Computed values

EAM (force field) gives Fe5Co4Pd in P4/mmm (remark: doubtful: it relaxed to a cell whose proportions differ from the given one's by over 8%) a bulk modulus of 182 GPa. GGA-PBE predicts that gamma-yttrium disilicate in P2$_1$/c has a bulk modulus of 132 GPa. In the lab, Y2Si2O7 (P21/c) shows a bulk modulus of 112 GPa (γ, ceramic). DFT-LDA gives Rb$_2$PdC$_2$ in P$\bar{3}$m1 (using the K$_2$PdC$_2$ cell parameters) a bulk modulus of 58 GPa. GFN1-xTB (tight binding) gives tin in I4/mmm a bulk modulus of 53 GPa. When Sn (I41/amd) is measured, the bulk modulus is 53 GPa. PET-OMat-S (machine-learned potential) predicts that V$_4$ZrN$_5$ in R$\bar{3}$m has a bulk modulus of 266 GPa. PET-OMat-S (machine-learned potential) gives BaAl$_2$ZrO$_6$ in P4/mmm a bulk modulus of 184 GPa. GGA-PBEsol predicts that rock-salt sodium chloride in Fm$\bar{3}$m has a bulk modulus of 26 GPa. When it is measured, the bulk modulus is 25 GPa (B1 rock salt, 300 K, earlier elasticity measurements). DFT-LDA gives Be5S4Se in I-4m2 a bulk modulus of 103 GPa. PET-OMat-S (machine-learned potential) predicts that rock-salt BaSe in Fm-3m has a bulk modulus of 35 GPa. In experiments on it, the bulk modulus is 43 GPa (high-pressure x-ray diffraction). GFN1-xTB (tight binding) gives Ga$_3$Al$_3$P$_5$Sb in P3m1 a bulk modulus of 69 GPa. PET-OMat-S (machine-learned potential) predicts that Ge$_5$SiN$_8$ in R$\bar{3}$m has a bulk modulus of 214 GPa. WC predicts that SnGe in P6$_3$/mmc has a bulk modulus of 56 GPa. Stillinger-Weber (force field) predicts that Hg3SSeTe in P3m1 has a bulk modulus of 51 GPa. EAM (force field) gives Fe$_2$CoPd$_3$Ni$_2$ in Amm2 a bulk modulus of 161 GPa. PET-OMAD-S (machine-learned potential) gives Ga$_2$Al$_4$As$_3$Sb$_3$ in Cm a bulk modulus of 56 GPa. SevenNet-0 (machine-learned potential) gives Co$_2$NiGe$_6$ in P$\bar{3}$m1 a bulk modulus of 112 GPa. PET-MAD-S 1.6+D3(BJ) (machine-learned potential) gives SnTiS$_4$ in P3m1 a bulk modulus of 41 GPa. GGA-PBE gives LiBiGe$_2$O$_6$ in P4/mmm a bulk modulus of 172 GPa. vdW-DF-cx predicts that B1 niobium carbide has a bulk modulus of 315 GPa. In the lab, it shows a bulk modulus of 300 GPa (room-temperature experiment of Brown et al. 1966). Stillinger-Weber (force field) predicts that Zn$_5$S$_4$Te in I$\bar{4}$m2 has a bulk modulus of 88 GPa. MACE-MPA-0 (machine-learned potential) gives Co$_2$PtNi in R3m a bulk modulus of 209 GPa. PET-OMat-S (machine-learned potential) predicts that FeCuSbAs in P3m1 has a bulk modulus of 91 GPa. GGA-PBEsol predicts that NaCl-type lanthanum monoxide has a bulk modulus of 141 GPa. BLYP predicts that rutile-type silica has a bulk modulus of 247 GPa. Measurements on it find a bulk modulus of 298 GPa (rutile, 300 K). GGA-PBEsol predicts that TaNbN2 in Imm2 has a bulk modulus of 350 GPa. PET-MAD-S 1.6 (machine-learned potential) predicts that Hf6CN5 in P-3m1 has a bulk modulus of 226 GPa. GGA-PBE predicts that cubic SRO in Pm$\bar{3}$m has a bulk modulus of 164 GPa. When SrRuO3 (Pnma) is measured, the bulk modulus is 171.7 GPa (polycrystal, 97% dense, ultrasonic pulse-echo). GFN1-xTB (tight binding) predicts that B2NP in P3m1 has a bulk modulus of 218 GPa. vdW-DF-cx gives CaZnTe$_2$ in R$\bar{3}$m a bulk modulus of 51 GPa. GGA-PBEsol gives SrHfCu$_{10}$ in P6/mmm a bulk modulus of 124 GPa. GGA-PBE gives hexagonal zinc telluride in P6$_3$mc a bulk modulus of 43 GPa. As measured, ZnTe (cubic ZnS type, F-43m) has a bulk modulus of 51 GPa (mean cation polyhedral modulus, equals crystal's by symmetry). r2SCAN meta-GGA predicts that WO2 in Pa-3 has a bulk modulus of 315 GPa.